Sc2SbBi (space group P63/mmc), at 1 GPa
functional: HSE06
remark: without LO-TO splitting
ω_max(Γ): 264 cm^-1

B33 HfNi
functional: PBEsol
remark: without LO-TO splitting
ω_max(Γ): 227 cm^-1

Sn₄CGe₃ (space group No. 156)
functional: PBEsol
remark: without LO-TO splitting
ω_max(Γ): 524 cm^-1

alpha-calcium difluoride, under +1.12% shear between [110] and [001]
functional: r²SCAN
remark: without LO-TO splitting
ω_max(Γ): 329 cm^-1
experimental value: unstrained CaF2 (fluorite, Fm-3m): highest zone-centre phonon = 320 cm⁻¹ (Raman spectroscopy)

chalcopyrite AgGaS2 (space group I-42d), +2.4% uniaxial strain along [110], other dimensions held
functional: HSE06
remark: without LO-TO splitting
ω_max(Γ): 353 cm^-1
experimental value: unstrained AgGaS2 (I-42d): highest zone-centre phonon = 368.3 cm⁻¹ (E(TO) mode)

Cs₂RbAsF₆ (space group No. 225), +1.6% uniaxial strain parallel to [110]
functional: PBEsol
remark: without LO-TO splitting
ω_max(Γ): 471 cm^-1

Sr₂CuAg (space group No. 123)
functional: PBEsol
remark: without LO-TO splitting
ω_max(Γ): 129 cm^-1

SrCd2O3 (space group Immm), on the lattice of SrZn2O3
functional: r²SCAN+D4
remark: without LO-TO splitting
ω_max(Γ): 801 cm^-1